First-principles data

| compound | symmetry | case | method | remark | result | experiment |
|---|---|---|---|---|---|---|
| NbAgCo3Ni | R3m | +0.75% biaxial strain in the (0001) plane | DFT (r2SCAN) | - | lattice constant a 4.736 Å; lattice constant c 11.93 Å; density 9.377 g/cm³; mean distance to the nearest neighbour 2.497 Å; shortest distance from Ni to its first shell of neighbours 2.405 Å; longest distance from Ni to its first shell of neighbours 2.422 Å | - |
| SrGe<sub>2</sub> (strontium digermanide) | I4<sub>1</sub>/amd | - | DFT (LDA) | - | volume 24.1 Å³ per atom | SrGe2 (P-3m1): volume = 25.11 Å³/atom (diffraction) |
| Sc6SbAs2Se3 | C2/m | - | BEEF-vdW | - | volume 21.6 Å³ per atom | - |
| Br2 H1 Sc1 | P6<sub>3</sub>/mmc | - | HSE06+D3(BJ) | - | formation energy -1.70 eV per atom | - |
| PbBiVO5 | P-1 | at 2.5 GPa | DFT-PBEsol | doubtful | lattice constant a 5.546 Å | PbBiVO5 (P-1): a = 5.609, b = 7.111, c = 7.298 Å (298 K, X-ray and neutron diffraction, on the paper's own axes) |
| Li2O | P42/mnm | -3.6% biaxial strain in the (110) plane, other dimensions held | PBE0 | - | computed smallest direct gap 5.787 eV | - |
| Ag1 Au1 Cu1 Pd1 | I-4m2 | - | LDA (VWN) | - | density of states within about 0.2 eV of the Fermi level 0.299 states/eV per atom; mean Fermi velocity 9.092 10⁵ m/s | - |
| Mg2 Se3 Te1 Zn2 | Cm | - | MACE-MPA-0 (machine-learned potential) | - | formation energy -0.87 eV per atom | - |
| MoGe | Pm-3m | on the lattice of MoSi | DFT (LDA) | doubtful | mean Fermi velocity 4.387 10⁵ m/s | - |
| Ge1 In2 N4 Zn1 | Pm | lattice fixed to that of In<sub>2</sub>ZnSnN<sub>4</sub> | DFT (r2SCAN) | without LO-TO splitting | highest zone-center phonon frequency 646 cm⁻¹ | - |
| Ba2SrH3O3Br3 | R3 | - | MACE-MPA-0 (machine-learned potential) | - | volume 22.2 Å³ per atom | - |
| NbAl<sub>3</sub> (niobium trialuminide) | Pm-3m | - | hybrid DFT (HSE06) | - | lowest optical phonon at the zone centre (negative if imaginary) 213.9 cm⁻¹ | - |
| C2 Ge4 Pb1 Si4 Sn1 | Cm | - | DFT (r2SCAN) | - | mean distance from Sn to its 3 nearest neighbours 2.279 Å; mean distance from Pb to its 3 nearest neighbours 2.393 Å | - |
| Ag1 Pt1 Sb1 | F-43m | - | PET-MAD-S 1.6 (machine-learned potential) | - | formation energy -0.19 eV per atom | - |
| H1 I2 K1 | R-3m | - | r2SCAN+D3(BJ) | - | static dielectric constant 8.8 | - |
| ordered LuCl<sub>1.5</sub>I<sub>1.5</sub> | P-6 | - | SG4 | - | mean electronic relative permittivity 4.434; long-wavelength refractive index (mean over directions) 2.106 | - |
| Al1 Hf2 N3 | Immm | - | DFT-PBEsol | - | lowest optical phonon at the zone centre (negative if imaginary) 143.0 cm⁻¹ | - |
| C1 N5 Zr6 | P-31m | lattice fixed to that of Nb<sub>6</sub>CN<sub>5</sub> | DFT (r2SCAN) | - | resistivity at 300 K 15.5 μΩ cm | - |
| η-AuSn4 | Ccce | +1.6% biaxial strain in the (001) plane | DFT (r2SCAN) | - | lowest optical phonon at the zone centre (negative if imaginary) 31.69 cm⁻¹ | - |
| D022 VPd3 | I4/mmm | -1% biaxial strain in the (001) plane | DFT-PBEsol | - | density of states within about 0.2 eV of the Fermi level 0.838 states/eV per atom; mean Fermi velocity 2.987 10⁵ m/s; spin polarisation near the Fermi level 19.32 %; largest spin moment on one atom 0.339 μB; energy relative to the unstrained cell 2.530 meV/atom; mean in-plane stress, positive in tension -2.832 GPa | - |
| Ag1 S2 Y1 | C2 | - | vdW-DF-cx | - | hole mass (harmonic mean over directions) 0.598 m_e | - |
| Cd1 Mn1 P1 | P4/nmm | - | DFT (LDA) | - | net magnetic moment 0.00 μB per atom | - |
| GaTaO<sub>4</sub> (gallium tantalate) | Cmmm | - | mBJ | - | mean electron effective mass 0.88 electron masses | - |
| calcite-type cadmium carbonate | - | at a pressure of 1.5 GPa | DFT-PBEsol | - | shear modulus (Hill average) 36.00 GPa; Young's modulus (Hill average) 97.43 GPa; elastic constant C11 201.9 GPa; elastic constant C12 107.8 GPa; elastic constant C13 86.50 GPa | - |